DFT results

Q: What does PBEsol+U give for Li2ZnGeS4 (space group I-42m)?
A: The volume is 19.4 Å³ per atom.
In the lab, Li2ZnGeS4 (Pc) shows a volume of 19.84 Å³/atom (296 K, diffraction).

Task: estimate the DFT (PBEsol) result for rhombohedral ordered Cd0.2Zn0.8O (space group #160) (+1% (0001) biaxial strain).
Answer: volume 12.7 Å³ per atom

Task: estimate the vdW-DF-cx result for rhombohedral NiV3Hf2 (space group #166).
Answer: volume 15.3 Å³ per atom

Q: What does HSE06 hybrid DFT give for tetragonal AuCuCs2I6 (space group #139)?
A: The volume is 43.3 Å³ per atom.

Q: What does HSE06 hybrid DFT give for orthorhombic NiMg2O3 (space group #71) (-1% uniaxial strain parallel to [100])?
A: The volume is 9.1 Å³ per atom.

Task: estimate the DFT (PBEsol) result for monoclinic BAl2N3 (space group #9).
Answer: volume 8.8 Å³ per atom

Task: estimate the DFT (PBEsol) result for orthorhombic FeB (space group #63).
Answer: volume 7.7 Å³ per atom
Measurements on FeB (Pnma) find a volume of 8.23 Å³/atom (300 K, diffraction).

Task: estimate the DFT (PBEsol) result for Zr2CrIr (space group Cmmm) (remark: doubtful: it relaxed to a cell whose proportions differ from the given one's by over 8%).
Answer: volume 16.9 Å³ per atom